Simulation summary

Se2S (P1) (-2.4% biaxial strain in the (001) plane) was studied in HSE06+D3, where its calculated E_gap equals 2.3 eV. Within BLYP, CdNb2O6 (C2/m) (-2.4% biaxial strain in the (001) plane) is found to have a calculated E_gap of 3.5 eV. In the lab, unstrained PtS2 (P-3m1) shows a band gap of 0.95 eV. Within LDA, 1T-PtS2 (P-3m1) (+1% biaxial strain in the (10-10) plane) is found to have a calculated E_gap of 0.0 eV. Within HSE06+D3, C5H13Cl3N2Zn (P21) is found to have a calculated E_gap of 6.6 eV. YFeIrSi2 (I-4m2) (-1% biaxial strain in the (001) plane) was studied in r2SCAN, where its calculated E_gap equals 0.0 eV. In experiments on YNbO4 (monoclinic fergusonite, C2/c) at ambient pressure, the band gap is 4.56 eV (powder, 300 K, diffuse reflectance). scheelite YNbO4 (at 6 GPa) was studied in HSE06, where its calculated E_gap equals 5.6 eV. ordered Ge0.5Sn0.5Ta2C2 (I-4) was studied in PBEsol, where its calculated E_gap equals 0.0 eV. Within WC, Ba3SiF2 (Immm) is found to have a calculated E_gap of 0.0 eV. Experiment gives unstrained MoO3 (Pnma) an optical gap of 3.1 eV (commercial sample, approximate, optical absorption edge). Within HSE06, MoO3-II (P21/m) (+3% shear strain between [100] and [010]) is found to have a calculated E_gap of 3.2 eV. Within PBEsol, Ta3W13 (Amm2) (at 5 GPa) is found to have a calculated E_gap of 0.0 eV. In the lab, unstrained ZnTe (zincblende, F-43m) shows a band gap of 2.28 eV (300 K). ZnTe (P6422) (-1.2% biaxial strain in the (11-20) plane) was studied in WC, where its calculated E_gap equals 0.6 eV. Within HSE06, ordered Sn0.5Ge0.5Pb4 (Imm2) is found to have a calculated E_gap of 0.0 eV.